Calculated properties

spinel ZnGa2O4 (space group Fd-3m) / r2SCAN / lowest ω$_{opt}$(Γ) (< 0 if imaginary): 133.6 1/cm
strontium aluminum oxide (Sr$_{2}$Al$_{2}$O$_{5}$) (space group C2/m) / PET-OMat-S (machine-learned potential) / lowest ω$_{opt}$(Γ) (< 0 if imaginary): 91.80 1/cm / average κ$_{L}$ at 300 K: 3.634 W/m-K / direction-averaged lattice contribution to the thermal conductivity at 300 K with every element isotopically pure: 3.639 W/m-K
Y$_{3}$Ni$_{2}$Au intermetallic (space group P4/mmm) / HISS / lowest ω$_{opt}$(Γ) (< 0 if imaginary): 46.05 1/cm
Ga$_{2}$AlBSb$_{4}$ (space group P$\bar{4}$2m) / PBEsol / lowest ω$_{opt}$(Γ) (< 0 if imaginary): 51.35 1/cm
Zr$_{3}$Sc$_{3}$Ru$_{2}$Pd$_{4}$ intermetallic (space group I4/mmm), +1.6% biaxial strain parallel to (110) / PBEsol / lowest ω$_{opt}$(Γ) (< 0 if imaginary): 69.07 1/cm
SnZrSiGeO$_{7}$ (space group P1) / MACE-MPA-0 (machine-learned potential) / lowest ω$_{opt}$(Γ) (< 0 if imaginary): 62.73 1/cm
lithium scandium telluride (LiScTe$_{2}$) (space group P$\bar{3}$m1) / MACE-MPA-0 (machine-learned potential) / lowest ω$_{opt}$(Γ) (< 0 if imaginary): 89.91 1/cm
Al$_{4}$NP$_{2}$As (space group Pmm2) / GFN1-xTB (tight binding) / lowest ω$_{opt}$(Γ) (< 0 if imaginary): 67.43 1/cm
In$_{3}$Ga$_{2}$P$_{3}$Sb$_{2}$ (space group R3m), uniaxial strain ε = +2% along [1$\bar{1}$00] / PET-OMat-S+D3(BJ) (machine-learned potential) / lowest ω$_{opt}$(Γ) (< 0 if imaginary): 20.74 1/cm
Au2ZnCl4 (space group I-42m) / PBEsol / lowest ω$_{opt}$(Γ) (< 0 if imaginary): -45.28 1/cm
LaSc2NO2 (space group P-3m1) / HISS / lowest ω$_{opt}$(Γ) (< 0 if imaginary): 131.6 1/cm
In$_{2}$Ga$_{3}$Sb$_{3}$As$_{2}$ (space group R3m) / PBEsol / lowest ω$_{opt}$(Γ) (< 0 if imaginary): 28.89 1/cm
LaCuO3 (space group R-3c) / HSEsol / lowest ω$_{opt}$(Γ) (< 0 if imaginary): -403.5 1/cm
barium orthosilicate (space group Fddd) / PBEsol / lowest ω$_{opt}$(Γ) (< 0 if imaginary): 35.40 1/cm / ⟨ε$_{∞}$⟩: 3.387 / directionally averaged long-wavelength refractive index: 1.840 [lab value: Ba2SiO4 (Pnma): refractive index 1.83 (at 589 nm, greatest principal value, immersion)]
Ba4Pd4Te3Se (space group Imm2), +1% biaxial strain in the (010) plane / PET-OMat-S (machine-learned potential) / lowest ω$_{opt}$(Γ) (< 0 if imaginary): 46.05 1/cm
KPt2As2 (space group I4/mmm) / PET-OMat-S (machine-learned potential) / lowest ω$_{opt}$(Γ) (< 0 if imaginary): -57.90 1/cm
tin lead silicide (Sn$_{2}$PbSi$_{5}$) (space group P$\bar{4}$2m), -2.25% [001] uniaxial strain, lateral dimensions fixed / r2SCAN / lowest ω$_{opt}$(Γ) (< 0 if imaginary): 57.36 1/cm
Sn$_{5}$S$_{2}$Te$_{3}$ (space group Cm) / vdW-DF2 (remark: doubtful: it relaxed to a cell whose proportions differ from the given one's by over 8%) / lowest ω$_{opt}$(Γ) (< 0 if imaginary): 28.29 1/cm
copper indium gallium selenide (Cu$_{2}$InGaSe$_{4}$) (space group I$\bar{4}$) / PBEsol / lowest ω$_{opt}$(Γ) (< 0 if imaginary): 58.91 1/cm / average κ$_{L}$ at 300 K: 7.151 W/m-K / phonon thermal conductivity κ$_{ph}$ in the plane normal to c at 300 K: 7.156 W/m-K / c-axis phonon thermal conductivity κ$_{ph}$ at T = 300 K: 7.142 W/m-K / direction-averaged lattice contribution to the thermal conductivity at 300 K with every element isotopically pure: 7.213 W/m-K
La2AgSi (space group Fm-3m) / optB88-vdW / lowest ω$_{opt}$(Γ) (< 0 if imaginary): 79.49 1/cm
BiBr2Ca4P (space group No. 10) / PET-OMAD-S (machine-learned potential) / lowest ω$_{opt}$(Γ) (< 0 if imaginary): 19.47 1/cm
Zr$_{5}$Hg intermetallic (space group P4/mmm), at the lattice parameters of Zr$_{5}$Zn / HSE06 / lowest ω$_{opt}$(Γ) (< 0 if imaginary): 65.45 1/cm
LaRhGe3 (space group I4mm) / PET-OMAD-S (machine-learned potential) / lowest ω$_{opt}$(Γ) (< 0 if imaginary): 87.51 1/cm
yuanjiangite (AuSn) / WC / lowest ω$_{opt}$(Γ) (< 0 if imaginary): 53.07 1/cm
ZnPt$_{2}$In intermetallic (space group Pmm2), +1% biaxial strain parallel to (010) / HSE06 / lowest ω$_{opt}$(Γ) (< 0 if imaginary): 45.39 1/cm
lead aluminum tantalum oxide (Pb$_{2}$AlTaO$_{6}$) (space group Fm$\bar{3}$m) / AM05 / lowest ω$_{opt}$(Γ) (< 0 if imaginary): -42.62 1/cm
L21 TaCo$_{2}$Al, uniaxial strain ε = -2.25% along [110] / SevenNet-0 (machine-learned potential) / lowest ω$_{opt}$(Γ) (< 0 if imaginary): 63.70 1/cm
Bi2MgSn (space group No. 122) / PET-OMat-S (machine-learned potential) (remark: metallic, and in good metals electrons carry most of the heat; the lattice part leaves out scattering by electrons, so may be too high) / lowest ω$_{opt}$(Γ) (< 0 if imaginary): 16.63 1/cm / average κ$_{L}$ at 300 K: 1.838 W/m-K / phonon thermal conductivity κ$_{ph}$ in the plane normal to c at 300 K: 1.808 W/m-K / c-axis phonon thermal conductivity κ$_{ph}$ at T = 300 K: 1.898 W/m-K / direction-averaged lattice contribution to the thermal conductivity at 300 K with every element isotopically pure: 1.845 W/m-K
Mo2C (space group P-31m) / HSE06 / lowest ω$_{opt}$(Γ) (< 0 if imaginary): 125.6 1/cm
W$_{5}$Ag intermetallic (space group Cmmm), +2% biaxial strain parallel to (001) / EAM (force field) / lowest ω$_{opt}$(Γ) (< 0 if imaginary): 113.1 1/cm
calcium cadmium oxide (Ca$_{2}$CdO$_{3}$) (space group P$\bar{3}$m1) / LDA / lowest ω$_{opt}$(Γ) (< 0 if imaginary): 114.3 1/cm / ⟨ε$_{∞}$⟩: 4.390 / directionally averaged long-wavelength refractive index: 2.095 / birefringence n$_{∥}$ − n$_{⊥}$ relative to the optic axis: -0.036
Sb3Se2 (space group R-3m) / r2SCAN / lowest ω$_{opt}$(Γ) (< 0 if imaginary): 29.90 1/cm